Computed values

## Ga3Ca3Si2 (Cmcm)
r2SCAN results
density of states at the Fermi energy: 0.31 per eV per atom

## ZnPd6La2 (P-3m1)
r2SCAN results
Bader volume averaged over La sites: 20.2 Å3
Bader volume averaged over Pd sites: 19.5 Å3
Bader volume averaged over Zn sites: 13.0 Å3

## FeCl2·2H2O (C2/m)
r2SCAN+U+rVV10 results
magnetic moment per atom: 0.0 μB per atom
lab value: saturation moment per atom 0.4722 μB (in a saturating field, 4 K, static-field magnetization)

## PuMnCsS3 (Cmcm)
r2SCAN+rVV10 results
Mn spin moment magnitude (with SOC): 4.03 μ_B
Pu spin moment magnitude (with SOC): 4.43 μ_B
net spin moment with SOC: 0.14 μB per formula unit

## UGaRbBr6 (P-31c)
r2SCAN+U results
uranium site moment: 1.97 μ_B

## ZrTiSbAs (P63mc)
r2SCAN results
ΔH_f: -1.0 eV atom⁻¹

## NaCmTiO4 (P4/nmm)
r2SCAN results
ΔH_f: -3.2 eV atom⁻¹

## Re2RbO2F9 (P2/c)
HSE06 results
largest sphere-integrated Re moment magnitude: 0.36 μ_B

## AcFrPo2 (R-3m)
r2SCAN+rVV10 results
energy separation between the two highest valence bands: 0.00 eV

## Na2AcOsO6 (P21/c)
r2SCAN results
principal component of the electric field gradient at the sodium site: -0.92 ×10²¹ V/m²
Na quadrupolar asymmetry parameter η_Q: 0.38
Na NQCC (absolute value): 2.32 MHz
frequency of the uppermost Na NQR line: 1.19 MHz
principal component of the electric field gradient at the actinium site: -35.3 ×10²¹ V/m²
Ac quadrupolar asymmetry parameter η_Q: 0.61

## PtY6Te2 (P-62m)
r2SCAN+rVV10 results
Y 4d partial density of states at the Fermi level per eV per Y atom: 0.99
Pt 5d partial density of states at the Fermi level per eV per Pt atom: 0.17
Te 5s partial density of states at the Fermi level per eV per Te atom: 0.006
Te 5p partial density of states at the Fermi level per eV per Te atom: 0.052

## Cs2LiLuCl6 (Fm-3m)
r2SCAN+rVV10 results
m_e*: 1.30 m₀

## Fe4Zn5 (I4/mmm)
r2SCAN results
3d orbital population per Fe atom (occupied states): 6.8
occupied Fe 3d band center relative to the Fermi level: -2.69 eV
3d orbital population per Zn atom (occupied states): 10
occupied Zn 3d band center relative to the Fermi level: -7.77 eV

## Na5Tm4Si4O16F (I-4)
r2SCAN results
principal component of the electric field gradient at the silicon site: 1.38 ×10²¹ V/m²
Si quadrupolar asymmetry parameter η_Q: 0.31
principal component of the electric field gradient at the fluorine site: -4.63 ×10²¹ V/m²
F quadrupolar asymmetry parameter η_Q: 0.00

## MgCrVS4 (Imma)
r2SCAN results
μ_0M: 0.44 T

## LaGa2Al6 (P4/mmm)
r2SCAN results
principal component of the electric field gradient at the lanthanum site: 6.03 ×10²¹ V/m²
La quadrupolar asymmetry parameter η_Q: 0.00
La NQCC (absolute value): 30.0 MHz
frequency of the uppermost La NQR line: 6.44 MHz
principal component of the electric field gradient at the gallium site: 2.01 ×10²¹ V/m²
Ga quadrupolar asymmetry parameter η_Q: 0.00